DFT results

When Ga2Si3Se2 (P-3m1) is calculated with r2SCAN+rVV10, the atomic volume is 22.7 Å³/atom. We ran r2SCAN on ZnRh2O4 (Fd-3m) and found that its atomic volume is 11.1 Å³/atom. Experiment gives it a volume of 11.12 Å³/atom (diffraction). We ran r2SCAN+U on Nb2V4O9 (P3c1) and found that its atomic volume is 11.0 Å³/atom. We ran r2SCAN on Li2Nb5Pd (Cmmm) and found that its atomic volume is 17.1 Å³/atom. We ran r2SCANh on LuSb3O6 (R-3) and found that its atomic volume is 16.0 Å³/atom. We ran r2SCAN on MgZn7Pd2O10 (Pmm2) and found that its atomic volume is 12.0 Å³/atom. We ran r2SCAN on Mg4Al2Te7 (Cc) and found that its atomic volume is 33.5 Å³/atom. We ran r2SCAN on Mn2Fe2PS3 (Amm2) and found that its atomic volume is 16.0 Å³/atom. When NaCaN4 (I41/amd) is calculated with r2SCAN, the atomic volume is 12.8 Å³/atom. We ran r2SCAN on PdCrNbO6 (P-421m) and found that its atomic volume is 10.8 Å³/atom. We ran r2SCAN+rVV10 on ZnB2Se4 (Pban) and found that its atomic volume is 22.8 Å³/atom. When TaRu2H (Immm) is calculated with rev-vdW-DF2, the atomic volume is 11.8 Å³/atom. When Ta2Ni2InGa (P-4m2) is calculated with r2SCAN, the atomic volume is 16.5 Å³/atom. When ordered RuGe0.5Si0.5 (P21) is calculated with r2SCAN, the atomic volume is 13.7 Å³/atom. When MoNO2F5 (P1) is calculated with r2SCAN+rVV10, the atomic volume is 13.4 Å³/atom. When CdGe2Se2 (P-3m1) is calculated with HSE06, the atomic volume is 25.1 Å³/atom.